Task: estimate the PBE+U result for CoNiV4O12 (space group C2).
Answer: magnetization M 0.1 Bohr magnetons per atom

Q: What does DFT (PBE) give for Mn15Fe8B6 (space group Fm-3m)?
A: The magnetization M is 0.7 Bohr magnetons per atom.

Task: estimate the DFT (PBEsol) result for CoMnSrAs2 (space group I-4m2, #119) ((001) in-plane biaxial strain of -1.6%).
Answer: magnetization M 0.3 Bohr magnetons per atom

Q: What does AM05 give for Co6GeSi5 (space group Pmm2, #25)?
A: The magnetization M is 0.1 Bohr magnetons per atom.

Q: What does DFT (LDA) give for Ni2PtMn (space group Pmm2, #25)?
A: The magnetization M is 1.2 Bohr magnetons per atom.

Q: What does DFT (PBEsol) give for MnFeCo2 (space group P2/m)?
A: The magnetization M is 2.1 Bohr magnetons per atom.

Q: What does DFT (PBEsol) give for Co3Rh3W2 (space group Amm2, #38) (ε = +3% along [001], all other strain components zero)?
A: The magnetization M is 0.2 Bohr magnetons per atom.

Task: estimate the DFT (PBE) result for hexagonal perovskite Ru2Ba3NaO9 (remark: not the ground state).
Answer: magnetization M 0.3 Bohr magnetons per atom

Q: What does DFT (LDA) give for MnLaSi (space group P4/nmm, #129) (antiferromagnetic order between adjacent (110) planes)?
A: The magnetization M is 0.0 Bohr magnetons per atom.
In experiments on MnLaSi (PbFCl type, P4/nmm), the saturation moment per atom is 0.08 μB.

Task: estimate the DFT (r2SCAN) result for Fe2Sr2O5 (space group P4/mmm, #123) (FM ordering).
Answer: magnetization M 0.9 Bohr magnetons per atom

Task: estimate the DFT (r2SCAN) result for rocksalt iron(II) oxide.
Answer: magnetization M 2.0 Bohr magnetons per atom

Q: What does DFT (PBEsol) give for rutile nickel fluoride ((001) in-plane biaxial strain of +1.6%)?
A: The magnetization M is 0.0 Bohr magnetons per atom.

Q: What does DFT (PBE) give for Zn5Fe7C3 (space group Pmma, #51)?
A: The magnetization M is 0.5 Bohr magnetons per atom.

Q: What does DFT (PBEsol) give for NiCo11Mo2Ta2 (space group Amm2, #38) (biaxially strained by -2.25% in the (001) plane, cell otherwise fixed)?
A: The magnetization M is 0.1 Bohr magnetons per atom.

Task: estimate the rev-vdW-DF2 result for MoVSeTe3 (space group P-3m1, #164) (lattice parameters set to WMoSeTe3 values).
Answer: magnetization M 0.1 Bohr magnetons per atom

Q: What does DFT (PBEsol) give for VHf2Ti2N5 (space group I4mm, #107)?
A: The magnetization M is 0.0 Bohr magnetons per atom.

Q: What does PBE+U give for Mn2SWO7 (space group P21, #4)?
A: The magnetization M is 0.0 Bohr magnetons per atom.

Task: estimate the PBE+U result for Ni2ZnP2O8 (space group Fddd).
Answer: magnetization M 0.0 Bohr magnetons per atom

Task: estimate the DFT (LDA) result for Zr2FeBiTe2 (space group P-4m2).
Answer: magnetization M 0.3 Bohr magnetons per atom

Q: What does DFT (PBEsol) give for Co10Pd5Ni (space group Pm) (+2% uniaxial strain along [001])?
A: The magnetization M is 1.3 Bohr magnetons per atom.

Task: estimate the DFT (r2SCAN) result for CoRuSi2 (space group P21, #4).
Answer: magnetization M 0.3 Bohr magnetons per atom

Task: estimate the hybrid DFT (HSE06) result for VWO5 (space group Pmn21) (+2.4% biaxial strain in the (001) plane).
Answer: magnetization M 0.1 Bohr magnetons per atom

Q: What does TPSS give for TaW2ReS8 (space group P-6m2)?
A: The magnetization M is 0.0 Bohr magnetons per atom.

Task: estimate the hybrid DFT (HSE06) result for VTiO4 (space group P-421m, #113).
Answer: magnetization M 0.2 Bohr magnetons per atom

Q: What does DFT (PBEsol) give for Ni2PdCo2 (space group R-3m, #166)?
A: The magnetization M is 1.0 Bohr magnetons per atom.

Q: What does DFT (LDA) give for CdNi3O4 (space group Pm-3m) (+1% uniaxial strain along [111]) (remark: doubtful)?
A: The magnetization M is 0.0 Bohr magnetons per atom.

Q: What does DFT (r2SCAN) give for AgCoFeCr (space group F-43m, #216)?
A: The magnetization M is 2.1 Bohr magnetons per atom.

Task: estimate the DFT (PBEsol) result for NiPtCoFe (space group Pmmm, #47).
Answer: magnetization M 1.4 Bohr magnetons per atom
In experiments on NiPtCoFe (alloy, Fm-3m), the saturation moment per atom is 1.452 μB (50 K, isothermal magnetization).

Q: What does DFT (PBE) give for CuNiCo2 (space group Pmm2, #25) (biaxially strained by -3.6% in the (001) plane, cell otherwise fixed)?
A: The magnetization M is 0.9 Bohr magnetons per atom.

Q: What does DFT (PBEsol) give for CrBe12 (space group I4/mmm, #139) (lattice parameters set to Be12Ta values)?
A: The magnetization M is 0.1 Bohr magnetons per atom.
As measured, unstrained CrBe12 (Mn12Th type, I4/mmm) has a saturation moment per atom of 0.023 μB.

Q: What does PBE+U give for PbFe2V3O8 (space group Ama2, #40)?
A: The magnetization M is 0.1 Bohr magnetons per atom.

Task: estimate the DFT (r2SCAN) result for Co3Pd3In2Sn2 (space group Pmm2).
Answer: magnetization M 0.4 Bohr magnetons per atom